First-principles data

GGA-PBEsol gives Ga3In3P2Sb4 [Cm] (+3% (001) biaxial strain) an a-axis lattice constant of 7.639 Å, a cell length b of 13.34 Å, a lattice constant c of 7.396 Å, a calculated density of 5.166 g cm⁻³, an average nearest-neighbour interatomic distance of 2.572 Å and a shortest P–X distance (X in the first shell) of 2.492 Å.
As measured, BaCdAsF (P4/nmm) has a = 4.401 Å (powder). GGA-PBEsol gives BaCdAsF [P4/nmm] an a-axis lattice constant of 4.387 Å, a lattice constant c of 9.451 Å, a calculated density of 6.276 g cm⁻³, an average nearest-neighbour interatomic distance of 2.705 Å, a shortest Ba–X distance (X in the first shell) of 2.640 Å and a maximum distance from Ba to its first-shell neighbors of 2.640 Å.
r²SCAN gives the Pt-Pd compound PtPd7 [Cmmm] (+1.5% [001] uniaxial strain) an a-axis lattice constant of 5.490 Å, a cell length b of 10.99 Å, a lattice constant c of 3.989 Å, a calculated density of 12.97 g cm⁻³, an average nearest-neighbour interatomic distance of 2.740 Å and a shortest Pd–X distance (X in the first shell) of 2.736 Å.
GGA-PBEsol predicts that the Mn-W compound MnW5 [Cmmm] (alternating spin-up and spin-down (001) planes) has an a-axis lattice constant of 4.390 Å, a cell length b of 13.10 Å, a lattice constant c of 3.113 Å, a calculated density of 18.07 g cm⁻³ and an average nearest-neighbour interatomic distance of 2.652 Å.
r²SCAN predicts that Ti6C3S2 [C2/m] (+2% biaxial strain in the (100) plane) has an a-axis lattice constant of 5.428 Å, a cell length b of 9.685 Å, a lattice constant c of 5.987 Å, a calculated density of 4.318 g cm⁻³, an average nearest-neighbour interatomic distance of 2.176 Å and a shortest C–X distance (X in the first shell) of 2.080 Å.
r²SCAN gives B5Al3PSb7 [Pmm2] (-0.8% [100] uniaxial strain) an a-axis lattice constant of 3.840 Å, a cell length b of 7.820 Å, a lattice constant c of 11.23 Å, a calculated density of 5.012 g cm⁻³, an average nearest-neighbour interatomic distance of 2.306 Å and a shortest P–X distance (X in the first shell) of 2.031 Å.
r²SCAN predicts that Ca3TaO6 (calcium tantalum oxide) [C2/m] (+3% (100) biaxial strain) has an a-axis lattice constant of 9.870 Å, a cell length b of 5.999 Å, a lattice constant c of 5.881 Å, a calculated density of 4.674 g cm⁻³, an average nearest-neighbour interatomic distance of 2.102 Å and a shortest Ca–X distance (X in the first shell) of 2.339 Å.
GGA-PBEsol predicts that SrMnP (strontium manganese phosphide) [P4/nmm] (external pressure of 3 GPa) has an a-axis lattice constant of 3.714 Å, a lattice constant c of 8.763 Å, a calculated density of 4.768 g cm⁻³, an average nearest-neighbour interatomic distance of 2.508 Å, a shortest Sr–X distance (X in the first shell) of 3.003 Å and a maximum distance from Sr to its first-shell neighbors of 3.315 Å.
GGA-PBEsol gives Cr2SbTe6 [P-31m] an a-axis lattice constant of 7.004 Å, a lattice constant c of 5.644 Å, a calculated density of 6.865 g cm⁻³ and an average nearest-neighbour interatomic distance of 2.713 Å.
HSE predicts that HfTiGe2O8 [Imm2] has an a-axis lattice constant of 6.383 Å, a cell length b of 6.485 Å, a lattice constant c of 6.000 Å, a calculated density of 6.681 g cm⁻³, an average nearest-neighbour interatomic distance of 1.899 Å and a shortest Ge–X distance (X in the first shell) of 1.858 Å.
Experiment gives FeNbO4 (P2/c) a = 4.649, b = 5.616, c = 4.996 Å (295 K, powder X-ray diffraction, on the paper's own axes). r²SCAN gives monoclinic FeNbO4 [P2/c] (-2% (001) biaxial strain) an a-axis lattice constant of 4.566 Å, a cell length b of 5.517 Å, a lattice constant c of 5.069 Å, a calculated density of 5.533 g cm⁻³, an average nearest-neighbour interatomic distance of 1.908 Å and a shortest Nb–X distance (X in the first shell) of 1.878 Å.
r²SCAN predicts that Ca4TeSF4 [Cmmm] (+2.4% [010] uniaxial strain) has an a-axis lattice constant of 5.406 Å, a cell length b of 12.62 Å, a lattice constant c of 5.408 Å, a calculated density of 3.564 g cm⁻³, an average nearest-neighbour interatomic distance of 2.520 Å and a shortest Ca–X distance (X in the first shell) of 2.337 Å.
r²SCAN gives the Fe-In-Sn-Pb compound Fe6In2SnPb3 [Imm2] (external pressure of 6 GPa) (remark: not the ground state) an a-axis lattice constant of 5.286 Å, a cell length b of 9.017 Å, a lattice constant c of 9.163 Å, a calculated density of 9.923 g cm⁻³, an average nearest-neighbour interatomic distance of 2.645 Å and a shortest In–X distance (X in the first shell) of 2.643 Å.
r²SCAN predicts that Ti3VO8 (titanium vanadium oxide) [Immm] (-1.5% (100) biaxial strain) has an a-axis lattice constant of 5.992 Å, a cell length b of 6.346 Å, a lattice constant c of 6.378 Å, a calculated density of 4.416 g cm⁻³, an average nearest-neighbour interatomic distance of 1.922 Å and a shortest O–X distance (X in the first shell) of 1.885 Å.
GGA-PBEsol predicts that CrPdP [P-62m] (spins parallel) has an a-axis lattice constant of 6.308 Å, a lattice constant c of 3.542 Å, a calculated density of 7.729 g cm⁻³ and an average nearest-neighbour interatomic distance of 2.401 Å.
r²SCAN predicts that the Ba-Zn-Bi compound BaZn2Bi2 [I4/mmm] (+1% [110] uniaxial strain) has an a-axis lattice constant of 5.075 Å, a lattice constant c of 11.02 Å, a calculated density of 8.031 g cm⁻³, an average nearest-neighbour interatomic distance of 2.910 Å, a shortest Bi–X distance (X in the first shell) of 2.966 Å and a maximum distance from Bi to its first-shell neighbors of 2.966 Å.
r²SCAN+rVV10 predicts that CdGeI4 [C2/m] (external pressure of 2 GPa) has an a-axis lattice constant of 15.06 Å, a cell length b of 4.163 Å, a lattice constant c of 7.164 Å, a calculated density of 5.804 g cm⁻³, an average nearest-neighbour interatomic distance of 2.964 Å and a shortest I–X distance (X in the first shell) of 2.962 Å.
r²SCAN gives SrScSb (strontium scandium antimonide) [I4/mmm] an a-axis lattice constant of 4.660 Å, a lattice constant c of 16.82 Å, a calculated density of 4.623 g cm⁻³ and an average nearest-neighbour interatomic distance of 3.198 Å.
r²SCAN+rVV10 gives PdGeS2Se [C2/m] (-0.75% (010) biaxial strain) an a-axis lattice constant of 14.21 Å, a cell length b of 3.510 Å, a lattice constant c of 9.293 Å, a calculated density of 4.840 g cm⁻³, an average nearest-neighbour interatomic distance of 2.283 Å and a shortest Se–X distance (X in the first shell) of 2.375 Å.
r²SCAN predicts that Au2InBi2 [P63/mmc] has an a-axis lattice constant of 4.745 Å, a lattice constant c of 13.49 Å, a calculated density of 11.70 g cm⁻³ and an average nearest-neighbour interatomic distance of 2.870 Å.
GGA-PBEsol gives Ti3CrN4 (titanium chromium nitride) [R-3m] an a-axis lattice constant of 2.974 Å, a lattice constant c of 28.42 Å, a calculated density of 5.757 g cm⁻³ and an average nearest-neighbour interatomic distance of 2.079 Å.
Measurements on NbSe2 (P-3m1) find a = 3.53, c = 6.29 Å (CdI2 type, listed with 1050 C). Measurements on NbSe2 (P63/mmc) find a density of 6.3 g/cm³. r²SCAN+D3(BJ) predicts that 1T-NbSe2 [P-3m1] has an a-axis lattice constant of 3.480 Å, a lattice constant c of 6.232 Å, a calculated density of 6.374 g cm⁻³, an average nearest-neighbour interatomic distance of 2.598 Å, a shortest Nb–X distance (X in the first shell) of 2.598 Å and a maximum distance from Nb to its first-shell neighbors of 2.598 Å.
r²SCAN predicts that the Pd-Ni-Sn compound PdNiSn2 [P4mm] (+4.5% (001) biaxial strain) has an a-axis lattice constant of 3.824 Å, a lattice constant c of 5.253 Å, a calculated density of 8.700 g cm⁻³, an average nearest-neighbour interatomic distance of 2.596 Å, a shortest Ni–X distance (X in the first shell) of 2.615 Å and a maximum distance from Ni to its first-shell neighbors of 2.818 Å.
r²SCAN gives In6P4SbAs [C222] an a-axis lattice constant of 6.048 Å, a cell length b of 18.13 Å, a lattice constant c of 6.048 Å, a calculated density of 5.055 g cm⁻³ and an average nearest-neighbour interatomic distance of 2.597 Å.
r²SCAN gives Cd6MgZnS6Se2 [Fmm2] (+2.4% (010) biaxial strain) an a-axis lattice constant of 8.476 Å, a cell length b of 8.094 Å, a lattice constant c of 23.98 Å, a calculated density of 4.500 g cm⁻³, an average nearest-neighbour interatomic distance of 2.516 Å and a shortest Zn–X distance (X in the first shell) of 2.374 Å.
r²SCAN gives SiCoGe [Pnma] an a-axis lattice constant of 7.042 Å, a cell length b of 3.774 Å, a lattice constant c of 6.321 Å, a calculated density of 6.312 g cm⁻³ and an average nearest-neighbour interatomic distance of 2.307 Å.
In experiments on YOBr (P4/nmm), a = 3.845, c = 8.255 Å. HSE06+D3 predicts that YOBr [P4/nmm] has an a-axis lattice constant of 3.818 Å, a lattice constant c of 8.540 Å, a calculated density of 4.929 g cm⁻³ and an average nearest-neighbour interatomic distance of 2.531 Å.
r²SCAN predicts that Ba4CuAgAu2O8 [I4/mmm] (external pressure of 5 GPa) has an a-axis lattice constant of 5.457 Å, a lattice constant c of 17.78 Å, a calculated density of 7.793 g cm⁻³, an average nearest-neighbour interatomic distance of 2.134 Å, a shortest Au–X distance (X in the first shell) of 1.969 Å and a maximum distance from Au to its first-shell neighbors of 1.969 Å.
r²SCAN gives FeIr6Cu [P4/mmm] (-3.6% uniaxial strain along [110]) an a-axis lattice constant of 3.744 Å, a lattice constant c of 7.752 Å, a calculated density of 19.47 g cm⁻³, an average nearest-neighbour interatomic distance of 2.598 Å, a shortest Ir–X distance (X in the first shell) of 2.598 Å and a maximum distance from Ir to its first-shell neighbors of 2.706 Å.
r²SCAN predicts that Sc2Ag2Cu2CdIn [P-4m2] (remark: doubtful: the k-mesh, or the interpolation on it, may be too coarse) has an a-axis lattice constant of 4.626 Å and a lattice constant c of 6.579 Å.
r²SCAN predicts that the Rh-Cu-Zn-Ga compound Rh4CuZnGa2 [P4/mmm] (P4/mmm-ordered, unlike-pair fraction 100%) has an a-axis lattice constant of 4.218 Å, a lattice constant c of 5.959 Å, a calculated density of 10.65 g cm⁻³ and an average nearest-neighbour interatomic distance of 2.581 Å.
Measurements on unstrained BaRh2As2 (tetragonal ThCr2Si2 type, I4/mmm) find a = 4.053, c = 12.77 Å (single crystal X-ray diffraction). r²SCAN gives ThCr2Si2-type BaRh2As2 [I4/mmm] (-1% uniaxial strain along [001]) an a-axis lattice constant of 4.066 Å, a lattice constant c of 12.90 Å, a calculated density of 7.677 g cm⁻³, an average nearest-neighbour interatomic distance of 2.643 Å, a shortest As–X distance (X in the first shell) of 2.447 Å and a maximum distance from As to its first-shell neighbors of 2.447 Å.